N2SrTi in No. 129 / r²SCAN / ε_inf: 7.26 / lowest optical phonon frequency ω_opt(Γ): 113 1/cm / maximum zone-center phonon frequency with LO-TO splitting: 848 1/cm / average polar-mode frequency ⟨ω⟩: 191 1/cm
CuSn3Zr5 in No. 193 / r²SCAN / magnetization M: 0.0 μB/atom
BFe2Ni in No. 62, gap: HSE06 / Meep, on r²SCAN / mask ΔBF between two pitches: 8.2 nm / contrast for dense lines and spaces on the mask: 94.6 %
C2TiV in No. 166, wavelength: 633, thickness: 10 / GGA-PBEsol / minimum plasma energy over polarizations: 4.70 eV / second-largest principal plasma energy ħω_p as a fraction of the largest: 0.96 / reflectance at 633 nm: 46 % / plasmonic quality factor −ε1/ε2 at 633 nm: 0.00 / CIELAB lightness: 76 / a* (CIE 1976 L*a*b*): -1
Co2Al2Si in P-3m1 / r²SCAN / red-green coordinate a* minus yellow-blue coordinate b*: -12
BiMoO4 in No. 2, temperature: 300 / HSE (remark: without scattering by spins) / BTE-calculated κ_latt in the direction of easiest heat flow at room temperature (DFT-HSE06): 2.37 W/mK / direction-averaged LTC in the isotopically pure limit at room temperature (phonon BTE at the HSE06 level): 2.05 W/mK / κ_lat (a axis, 300 K, HSE06 BTE): 2.18 W/mK / κ_lat along the b axis at room temperature from the phonon Boltzmann equation in HSE06: 1.64 W/mK / c-axis lattice thermal conductivity at room temperature from the Boltzmann transport equation with HSE06: 2.28 W/mK
N4Ta2Zr in No. 63 / r²SCAN / magnetization M: 0.0 μB/atom
Ta2W5 in No. 139 / r²SCAN / theoretical density: 18.55 g/cm^3 / decomposition energy (negative if stable): 1 meV atom⁻¹ / cohesive energy of the solid: 8.07 eV/atom / DOS at EF: 0.34 per eV per atom
Ag3VO4 in I-42m / r²SCAN+rVV10 / cell volume per atom: 15 Å3/atom [experiment: Ag3VO4 (C2/c): volume 14.55 Å³/atom (153 K, diffraction)]
HoAlO3 in Pnma / r²SCANh (remark: 4f levels left out) / calculated band gap: 7.5 eV
HfIr2Zn in No. 225 / r²SCAN / formation energy per atom: -0.8 eV/atom
In3GaP4 in P-43m / HSE / BTE-calculated κ_latt in the direction of easiest heat flow at room temperature (DFT-HSE06): 54.57 W/mK